Simulation summary

formula & space group & case & lab value & theory & remark & result \\
\hline
KLiZn$_3$O$_4$ & Cm, #8 & - & - & LDA & - & electron effective mass m* 0.29 mₑ \\
YPt$_2$Ge$_2$ & P4/nmm, #129 & P = 12 GPa & - & PBEsol & - & DOS near E$_F$ (about ±0.2 eV) 0.407 states/eV per atom \\
Mg2ZrSiO6 & R3 & - & - & MACE-MPA-0 (machine-learned potential) & - & volume per atom 10.4 Å³/atom \\
C$_5$H$_4$N$_2$O$_2$ & P2$_1$/m, #11 & ε_[010] = -3%, uniaxial & - & r²SCAN+D3(BJ)-ATM & doubtful & electron effective mass m* 3.10 mₑ \\
TiWN$_2$ & P3m1, #156 & ε_[1-100] = +1.6%, uniaxial & - & PBEsol & - & DOS near E$_F$ (about ±0.2 eV) 0.607 states/eV per atom; strain energy 1.288 meV atom⁻¹; applied uniaxial stress (σ > 0 for tension) 2.301 GPa \\
HgZn$_3$Se$_3$Te & R3m, #160 & - & - & PBE0 & - & calculated energy gap 1.74 eV \\
Nb$_4$O$_5$ & P4$_2$/nmc, #137 & -1.6% biaxial strain parallel to (110) & unstrained Nb4O5 (P42/nmc): volume 11.83 Å³/atom (diffraction) & PBEsol & - & volume per atom 11.4 Å³/atom \\
Cu$_6$InGe & P4/mmm, #123 & - & - & PET-OMat-S (machine-learned potential) & - & formation energy 0.02 eV/atom \\
BaMnBi2O8 & C2/m & - & - & MACE-MPA-0 (machine-learned potential) & without LO-TO splitting & ω$_{max}$(Γ) 598 cm^-1 \\
Ta$_2$Cr & I4/mmm, #139 & ε_[110] = +1%, uniaxial & - & HSE06 & - & volume per atom 15.8 Å³/atom \\
Hg3Zn5S7Se & P3m1 & - & - & Stillinger-Weber (force field) & - & bulk modulus B 84 GPa \\
NiMnO$_2$F$_2$ & Cmmm, #65 & - & - & RPA@r²SCAN & not the ground state & formation energy -1.74 eV/atom \\
HfZr$_4$Zn$_5$ & P4/mmm, #123 & ε_[100] = -0.8%, uniaxial & - & PET-OMat-S (machine-learned potential) & - & strain energy 0.181 meV atom⁻¹; applied uniaxial stress (σ > 0 for tension) -0.397 GPa \\
TaSn$_3$Te$_8$ & P-3m1, #164 & - & - & LDA & doubtful: it includes the strain energy of another functional's geometry & formation energy -0.08 eV/atom \\
Ba$_2$BiTaO$_6$ & C2/m, #12 & ε_[010] = -1.5%, uniaxial & - & GLLB-SC & - & electron effective mass m* 0.58 mₑ \\
cubic perovskite BaNbO$_3$ & - & - & - & r²SCAN & - & DOS near E$_F$ (about ±0.2 eV) 0.250 states/eV per atom \\